DFT results

compound, symmetry, system, theory, remark, result, experiment
AlB2, P6/mmm, -, GGA-PBEsol, doubtful, electron-phonon resistivity at 300 K 4 μΩ cm, -
Ca2SF2, P-3m1, -, TASK, -, theoretical minimum vertical band gap 5.857 eV, -
Rb₃RhH₆, #225, "-2.4% strain along the [110] axis, no transverse cell relaxation", WC, -, energy difference ΔE with respect to the unstrained lattice 1.363 meV/atom; uniaxial normal stress (compression negative) -1.146 GPa, -
Cd₂C₃, #12, -, HSE, -, lowest ω_opt(Γ) (< 0 if imaginary) 42.26 cm^-1, -
Si₃C, #156, at 5 GPa, SCAN, -, density of electronic states g(E) within roughly 0.2 eV on either side of the Fermi level 0.200 states/eV per atom; average band velocity magnitude at EF 5.269 10⁵ m/s, -
ZrTi3S8, R-3m, -, rVV10, -, B0 39 GPa, -
CsCl₂, #12, -, GGA-PBEsol, -, E_f -1.4 eV per atom, -
CdZn3S4, Amm2, +0.8% biaxial strain in the (001) plane, HSE, -, theoretical Eg 2.8 eV, "Cd0.25Zn0.75S (alloy, P63mc): band gap = 3.2 eV (film, optical absorption)"
CdSc₂SeTe₃, #1, -, HSE, -, theoretical Eg 2.3 eV, -
BaNiGe, #62, -, GAM, -, E_f -0.2 eV per atom, -
RbAlSi, #187, -, SOGGA11-X, -, cell volume per atom 30 Å^3/atom, -
Lu₂ZrInO, #123, lattice fixed to that of Y₂ZrInO, AM05, -, density of electronic states g(E) within roughly 0.2 eV on either side of the Fermi level 0.734 states/eV per atom, -
InAlSe2, Cm, -, HSE, -, cell volume per atom 28 Å^3/atom, -
KMgBiCl₆, #149, -, r²SCAN, -, mass density 2.957 g/cm³; average nearest-neighbor distance 2.614 Å; a 6.812 Å; length of lattice vector c 6.778 Å; mean distance d_avg of the 6 nearest atoms from the Bi site 2.723 Å, -
Hg₄SSe₃, #115, -, GGA-PBEsol, -, elastic constant C44 21.89 GPa; ν (Hill average) 0.376; polycrystalline P-wave velocity 3.032 km s⁻¹; transverse acoustic velocity vT in polycrystalline form 1.353 km s⁻¹; Debye temperature derived from elastic moduli 149.4 K, -
Zn3S2Se, Immm, -, r²SCAN, -, lowest ω_opt(Γ) (< 0 if imaginary) -43.94 cm^-1, -
CaH₂S₂, #164, -, HSE06+D3(BJ), -, theoretical Eg 4.6 eV, -
Hg4CdTe5, I-4m2, -, r²SCAN, -, mass density 7.254 g/cm³; average nearest-neighbor distance 2.846 Å; a 4.664 Å; length of lattice vector c 32.69 Å; mean distance d_avg of the 4 nearest atoms from the Hg site 2.849 Å, -
Mg₂AgInSe₄, #121, ε_biax = -1.5% in the (100) plane, PET-OMat-S (machine-learned potential), without LO-TO splitting, top zone-centre optical mode 273 cm^-1, -
Zn3Hg3Se2S4, Cm, -, PET-MAD-S 1.6 (machine-learned potential), without LO-TO splitting, top zone-centre optical mode 312 cm^-1, -
TiAgZnSn, #99, -, LAK, -, theoretical Eg 0.0 eV, -
CoNiSi2, P4mm, on the lattice of PtNiSi2, r²SCAN, -, ωp ∥ c 4.236 eV; ρ0λ averaged over transport directions 19.16 10⁻¹⁶ Ω m²; basal-plane resistivity scaling figure of merit (ρ0λ) 23.86 10⁻¹⁶ Ω m²; ρλ along the c-axis 13.74 10⁻¹⁶ Ω m², -
NiZnTe, #216, -, PET-OMat-S (machine-learned potential), -, lowest ω_opt(Γ) (< 0 if imaginary) 126.1 cm^-1, -
Ag2HgGeSe3Te, Cm, at 4 GPa, HSE, -, theoretical minimum vertical band gap 0.583 eV, -
AlBAsSb, #25, uniaxially strained by +1.5% along [001], rSCAN, -, density of electronic states g(E) within roughly 0.2 eV on either side of the Fermi level 0.043 states/eV per atom, -
Cu₄SnSb, #123, lattice fixed to that of Ag₄SnSb, HSE, -, density of electronic states g(E) within roughly 0.2 eV on either side of the Fermi level 0.269 states/eV per atom, -
SrInSn, #186, lattice fixed to that of SrHgSn, HSE, -, density of electronic states g(E) within roughly 0.2 eV on either side of the Fermi level 0.713 states/eV per atom, -
Zn2ScGa3O8, R-3m, on the lattice of Zn2AlGa3O8, r²SCAN, -, average nearest-neighbor distance 1.946 Å; mean distance d_avg of the 6 nearest atoms from the Sc site 2.046 Å, -
RbCdSbBr6, P312, -, r²SCAN+SOC, -, cell volume per atom 38 Å^3/atom, -
Ba₂TcH₇, #8, -, HISS+SOC, -, theoretical minimum vertical band gap 3.361 eV; hole conductivity effective mass (directional harmonic mean) 4.587 m_e, -
InBN₂, #115, "+3% strain along the [001] axis, no transverse cell relaxation", WC, -, theoretical Eg 0.5 eV, -
Ga4NP2As, R3m, -, r²SCAN, without LO-TO splitting, top zone-centre optical mode 593 cm^-1, -